{"compound": "Rb2NaCuCl6", "space_group": "Fm-3m", "method": "r2SCAN+rVV10", "average volume per atom [A^3/atom]": 25.1}
{"compound": "HgS", "space_group": "P3_221", "experimental value": "volume 23.55 Å³/atom (diffraction)", "method": "DFT-PBE", "average volume per atom [A^3/atom]": 28.1}
{"compound": "Cs2KP", "space_group": "F-43m", "method": "DFT-r2SCAN", "average volume per atom [A^3/atom]": 37.7}
{"compound": "La3Re2N7", "space_group": "I4/mmm", "method": "DFT-r2SCAN", "average volume per atom [A^3/atom]": 13.3}
{"compound": "WMn2B4", "space_group": "Immm", "method": "DFT-r2SCAN", "average volume per atom [A^3/atom]": 8.5}
{"compound": "Tl2HfF6", "space_group": "Fm-3m", "method": "r2SCAN+rVV10", "average volume per atom [A^3/atom]": 17.7}
{"compound": "TaSi2PN6", "space_group": "P-1", "method": "DFT-r2SCAN", "average volume per atom [A^3/atom]": 9.3}
{"compound": "Tl4HgTe3", "space_group": "I222", "method": "r2SCAN+rVV10", "average volume per atom [A^3/atom]": 32.5}